{"formula": "Hg2SnPbP4", "sg": "I-4, No. 82", "xc": "r2SCAN meta-GGA", "ρ [g/cm³]": 6.732, "average distance from each atom to its closest neighbor [Å]": 2.554, "unit-cell edge length a [Å]": 5.959, "c [Å]": 11.82, "average distance from the Pb site to its 4 nearest neighbors [Å]": 2.629}
{"formula": "Zn3C", "sg": "R-3m, No. 166", "xc": "HSE06 hybrid DFT", "calculated bandgap [eV]": 0.0}
{"formula": "AuGaSSe", "sg": "I212121, No. 24", "xc": "OFR2", "atomic volume [Å3/atom]": 22}
{"formula": "BiInO3", "sg": "R3c", "lab value": "BiInO3 (Pna21): volume 13.99 Å³/atom (diffraction)", "xc": "BEEF-vdW", "atomic volume [Å3/atom]": 15}